HSE06 run on cubic IrCu3 (space group Pm-3m) finished: volume = 12.4 Å³/atom
PET-OMat-S (machine-learned potential) run on tetragonal MgS (space group P42/mnm) finished: volume = 24.1 Å³/atom [lab value: MgS (Fm-3m): volume 17.61 Å³/atom (diffraction)]
r²SCAN run on rhombohedral Mg2AgZn3 (space group R-3m) finished: volume = 16.7 Å³/atom
r²SCAN run on A15 Nb3Ge, -0.75% uniaxial strain parallel to [110] finished: volume = 17.0 Å³/atom [lab value: unstrained Nb3Ge (Pm-3n): volume 17.25 Å³/atom (diffraction)]
PET-OMAD-S (machine-learned potential) run on rock-salt PbSe, (110) in-plane biaxial strain of +1.2% finished: volume = 28.8 Å³/atom [lab value: unstrained PbSe (Fm-3m): volume 28.71 Å³/atom (diffraction)]
LDA run on tetragonal BaPdSiGe2 (space group I4mm) finished: volume = 20.0 Å³/atom
HSE06 run on monoclinic In4N3As (space group Pm) finished: volume = 18.1 Å³/atom
AM05 run on tetragonal Ti2PtIn (space group P4/mmm) finished: volume = 16.6 Å³/atom
PET-OMat-S (machine-learned potential) run on hexagonal NbTiSi (space group P-62m) finished: volume = 16.0 Å³/atom
OFR2 run on orthorhombic ZrAgInSn (space group Pmmm) finished: volume = 20.5 Å³/atom
PBEsol run on ScAg5Si (space group P4/mmm) finished: volume = 17.8 Å³/atom
LDA run on HfTi3CN3 (space group Pm-3m) finished: volume = 9.8 Å³/atom
PET-OMAD-S (machine-learned potential) run on tetragonal KCu4S3 (space group P4/mmm) finished: volume = 16.8 Å³/atom
HSE06 run on rhombohedral NaN3 finished: volume = 14.9 Å³/atom
PBEsol run on rhombohedral AlCu3 (space group R-3m) finished: volume = 12.0 Å³/atom
HSE06 run on MgLa2 (space group Cmcm) finished: volume = 34.4 Å³/atom